InTl$_2$RbBr$_4$ [P2/m, no. 10] by PET-MAD-S 1.6 (machine-learned potential) -> enthalpy of formation -1.26 eV atom⁻¹
Zn2GaPN4 [I-4], +2% biaxial strain in the (001) plane by PBEsol -> elastic strain energy 6.271 meV atom⁻¹, avg. in-plane stress (+ = tension) 4.652 GPa
Ga$_4$C$_3$ [R$\bar{3}$m, no. 166], constrained to the Al$_4$C$_3$ lattice by r2SCAN (remark: without LO-TO splitting) -> highest phonon wavenumber at q = 0 (without LO–TO splitting) 807 cm-1
LaAuSe2 [Pnnm] by SevenNet-l3i5 (machine-learned potential) -> V/N 29.6 Å³/atom
NaLuO2 [P63/mmc], -1% uniaxial strain along [1-100] by B1WC -> theoretical direct gap E$_g$,dir 5.061 eV
ScGaAl2N4 [P-42m], -1.5% uniaxial strain along [001] by TASK -> theoretical direct gap E$_g$,dir 4.713 eV
ordered LaZnAs$_{0.75}$P$_{0.25}$ [Imm2, no. 44] by PBEsol -> enthalpy of formation -0.88 eV atom⁻¹
brookite TiO2 [Pbca], +0.8% uniaxial strain along [001] by Buckingham (force field) -> elastic strain energy 0.423 meV atom⁻¹, stress along the uniaxial loading direction (positive for tension) 1.598 GPa
ordered Ba$_{0.25}$Ca$_{0.75}$S [Cmmm, no. 65], [001], [100] shear strain component = +1.5% by r2SCAN (remark: without LO-TO splitting) -> highest phonon wavenumber at q = 0 (without LO–TO splitting) 279 cm-1
GST-124 (GeSb$_2$Te$_4$) [R3m, no. 160], +3% strain along the [11$\bar{2}$0] axis, no transverse cell relaxation by r2SCAN+rVV10 (remark: without LO-TO splitting) -> highest phonon wavenumber at q = 0 (without LO–TO splitting) 180 cm-1; vs observed: GeSb2Te4 (alloy, R-3m): highest zone-centre phonon = 172.5 cm⁻¹ (film, Raman scattering at 633 nm)
ordered In$_{0.4}$Ga$_{0.2}$Al$_{0.4}$N [I$\bar{4}$m2, no. 119] by PBEsol (remark: doubtful) -> ε$_∞$ (isotropic average) 6.653, directionally averaged long-wavelength refractive index 2.579
AgRbTe [P6$_3$/mmc, no. 194], constrained to the CsAgTe lattice by HSE06 -> average nearest-neighbour interatomic distance 3.192 Å, average Rb-site bond length (12 nearest neighbors) 3.972 Å
SrGa2O4 [Pnma] by rMS-RPBEl -> m$_e$* 0.29 m_e
Ruddlesden-Popper Sr2TiO4 [I4/mmm], +4.5% shear strain between [100] and [001] by mBEEF -> elastic strain energy 6.411 meV atom⁻¹, σ$_{shear}$ 3.320 GPa
K2NaBi [P63/mmc] by MACE-MPA-0 (machine-learned potential) (remark: without LO-TO splitting) -> highest phonon wavenumber at q = 0 (without LO–TO splitting) 135 cm-1
SnBa$_3$S$_4$ [Pmm2, no. 25] by HSE12s+SOC -> theoretical direct gap E$_g$,dir 1.246 eV, hole effective mass (harmonic mean over directions) 0.589 m_e